Simulation summary

GGA-PBE gives La1 Sb1 Se1 Zn1 (P4/nmm) (remark: without LO-TO splitting) a highest optical phonon frequency at Γ of 174 cm⁻¹.

PET-OMat-S (machine-learned potential) predicts that Hf1 Ir1 Si2 (Pmma) (remark: without LO-TO splitting) has a highest optical phonon frequency at Γ of 400 cm⁻¹.

PET-MAD-S 1.6 (machine-learned potential) predicts that Zr3NbN4 (Cmmm) (remark: without LO-TO splitting) has a highest optical phonon frequency at Γ of 504 cm⁻¹.

r²SCAN predicts that magnesium arsenide (Pn-3m) ((001) plane strained biaxially by +2.4%) (remark: without LO-TO splitting) has a highest optical phonon frequency at Γ of 368 cm⁻¹.

r²SCAN predicts that ordered Ge0.25Si0.75 (Imm2) (remark: without LO-TO splitting) has a highest optical phonon frequency at Γ of 499 cm⁻¹. Experiment gives Ge0.25Si0.75 (diamond-type random alloy, Fd-3m) a highest zone-centre phonon of 502 cm⁻¹ (film, 300 K, Raman scattering).

PET-OMAD-S+D3(BJ) (machine-learned potential) gives ordered In0.5Al0.5P (P-4m2) ([110] axis strained uniaxially by -1%) (remark: without LO-TO splitting) a highest optical phonon frequency at Γ of 428 cm⁻¹.

GGA-PBE gives samarium (P6_3/mmc) (remark: without LO-TO splitting) a highest optical phonon frequency at Γ of 86 cm⁻¹.

SevenNet-l3i5+D3(BJ) (machine-learned potential) predicts that ScGa2AlS6 (R3) (remark: without LO-TO splitting) has a highest optical phonon frequency at Γ of 375 cm⁻¹.

GGA-PBEsol predicts that Hf1 O8 Si3 (Cmmm) (remark: without LO-TO splitting) has a highest optical phonon frequency at Γ of 912 cm⁻¹.

WC predicts that cubic perovskite BaMoO3 (Pm-3m) (at 20 GPa) (remark: without LO-TO splitting) has a highest optical phonon frequency at Γ of 708 cm⁻¹.

PET-OMat-S (machine-learned potential) predicts that ordered Mg2Sn0.25Si0.25Ge0.5 (I4/mmm) (remark: without LO-TO splitting) has a highest optical phonon frequency at Γ of 306 cm⁻¹.

PBE+D3(BJ) predicts that Al1 Bi1 O3 (R-3) (under biaxial strain of +2.4% in the (0001) plane, other dimensions fixed) (remark: without LO-TO splitting) has a highest optical phonon frequency at Γ of 675 cm⁻¹.

GGA-PBEsol gives O6 Pb2 Sn1 Ti1 (P4/mmm) (remark: without LO-TO splitting) a highest optical phonon frequency at Γ of 745 cm⁻¹.

GGA-PBE predicts that Be2 C1 Ca1 S1 (P3m1) ((0001) plane strained biaxially by +2.4%) (remark: without LO-TO splitting) has a highest optical phonon frequency at Γ of 844 cm⁻¹.

PBEsol+D3(BJ) gives Cl1 H1 Na2 (R-3m) ((10-10) plane strained biaxially by +1%) (remark: without LO-TO splitting) a highest optical phonon frequency at Γ of 691 cm⁻¹.

MACE-MPA-0 (machine-learned potential) predicts that tungsten(VI) oxide (P-42_1m) ([110] axis strained uniaxially by +1.5%) (remark: doubtful; without LO-TO splitting) has a highest optical phonon frequency at Γ of 968 cm⁻¹.